Simulation summary

Within HSE, NiV (space group P4/mmm, no. 123) (remark: without LO-TO splitting) is found to have a highest Γ-point phonon frequency of 292 cm⁻¹.

In experiments on unstrained ZnO (P63mc), the highest zone-centre phonon is 551.7 cm⁻¹ (single crystal, 10 K, inelastic neutron scattering). Within Tersoff (force field), ZnO (space group P3m1) (+1.2% biaxial strain in the (0001) plane) (remark: without LO-TO splitting) is found to have a highest Γ-point phonon frequency of 652 cm⁻¹.

Within GGA-PBEsol, Ga5InAs6 (space group P31m, no. 157) (remark: without LO-TO splitting) is found to have a highest Γ-point phonon frequency of 267 cm⁻¹.

Within PET-MAD-S 1.6 (machine-learned potential), Mo4RuAlN2 (space group P-6m2) (remark: without LO-TO splitting) is found to have a highest Γ-point phonon frequency of 554 cm⁻¹.

Within GGA-PBEsol, MgRuAs (space group P4/nmm) (remark: without LO-TO splitting) is found to have a highest Γ-point phonon frequency of 309 cm⁻¹.

Ir2Ni2GeSi (space group P4mm) was studied in GGA-PBEsol (remark: without LO-TO splitting), where its highest Γ-point phonon frequency equals 437 cm⁻¹.

Within GGA-PBEsol, Ca2BaSeO6 (space group R-3, no. 148) (remark: without LO-TO splitting) is found to have a highest Γ-point phonon frequency of 673 cm⁻¹.

Cu4CoTa (space group F-43m, no. 216) was studied in HSE (remark: doubtful: a missing or small moment may come from starting with too little spin, or none; without LO-TO splitting), where its highest Γ-point phonon frequency equals 406 cm⁻¹.

BaLuO6I (space group P312) (+1% biaxial strain in the (0001) plane) was studied in MACE-MPA-0 (machine-learned potential) (remark: without LO-TO splitting), where its highest Γ-point phonon frequency equals 658 cm⁻¹.

Within r²SCAN, Nb2Ta2AsSb3 (space group Pmm2, no. 25) (remark: without LO-TO splitting) is found to have a highest Γ-point phonon frequency of 241 cm⁻¹.

InCoSi (space group P21/m, no. 11) was studied in GGA-PBEsol (remark: without LO-TO splitting), where its highest Γ-point phonon frequency equals 408 cm⁻¹.

Within optB88-vdW, 3R-niobium diselenide (remark: without LO-TO splitting) is found to have a highest Γ-point phonon frequency of 268 cm⁻¹.

potassium telluride (space group Cmcm, no. 63) was studied in GGA-PBEsol (remark: without LO-TO splitting), where its highest Γ-point phonon frequency equals 144 cm⁻¹.

Within HSE, molybdenum diphosphide (space group Cmc21, no. 36) (uniaxial strain ε = -0.5% along [100]) (remark: without LO-TO splitting) is found to have a highest Γ-point phonon frequency of 559 cm⁻¹.

Within HSEsol, Si5C (space group P3m1, no. 156) (at 6 GPa) (remark: without LO-TO splitting) is found to have a highest Γ-point phonon frequency of 787 cm⁻¹.

HgAg2SiO4 (space group I-42m, no. 121) was studied in GGA-PBEsol (remark: without LO-TO splitting), where its highest Γ-point phonon frequency equals 840 cm⁻¹.